| Formula | Symmetry | System | measured | Functional | Remark | Result |
|---|---|---|---|---|---|---|
| Hf2ZnCd | P4/mmm | - | - | MGGAC | - | calculated band gap 0.0 eV |
| IrO2 | P4_2/mnm | +1% uniaxial strain parallel to [110] | unstrained IrO2 (P42/mnm): volume = 10.68 Å³/atom (diffraction) | mBEEF | - | V/N 11 Å3/atom |
| La4Ti3O12 | R-3 | under biaxial strain of +2.25% in the (0001) plane, other dimensions fixed | - | PBEsol | - | static dielectric constant 156 |
| Rb4SeTe | R-3m | under biaxial strain of -1.2% in the (11-20) plane | - | LDA | - | V/N 43 Å3/atom |
| Na2SiN2 | C2/m | - | - | GAM | - | calculated minimum direct band gap 0.663 eV |
| MgPb2SSe2 | P-3m1 | - | - | optB88-vdW | - | V/N 26 Å3/atom |
| AlAsO4 | P21 | on the lattice of AlPO4 | - | HSE06 | without LO-TO splitting | highest optical phonon frequency at Γ 1132 cm-1 |
| BaCaNi2Ru2Ge4 | C222 | - | - | PBEsol | - | DOS within ~0.2 eV of EF 0.423 states/eV per atom |
| CaH4Se2Br2 | C2/m | - | - | vdW-DF-cx | - | V/N 22 Å3/atom |
| AgTlI2 | I4/mcm | 1 GPa | - | HSE06 | - | calculated band gap 2.1 eV |
| Ba2IrZnN | P4/mmm | +2% uniaxial strain along [110] | - | HISS | - | DOS within ~0.2 eV of EF 0.423 states/eV per atom; elastic strain energy 0.967 meV atom⁻¹; uniaxial normal stress (compression negative) 0.734 GPa |
| LuScAl2O6 | R3 | - | - | WC | doubtful | directional harmonic mean hole mass ⟨1/mh*⟩⁻¹ 0.985 m₀ |
| NbNi2 | Cmcm | - | - | r2SCAN | - | bulk resistivity at room temperature 22 micro-ohm cm |
| VRuNi2 | P4/mmm | - | - | HISS | - | V/N 11 Å3/atom |
| PbSn3Se4 | Cmmm | - | - | revPBE0 | - | calculated minimum direct band gap 0.385 eV |
| Ac2O3 | P-3m1 | at 8 GPa | - | PBEsol | - | min. optical phonon freq. at Γ (imag. as negative) 89.09 cm-1 |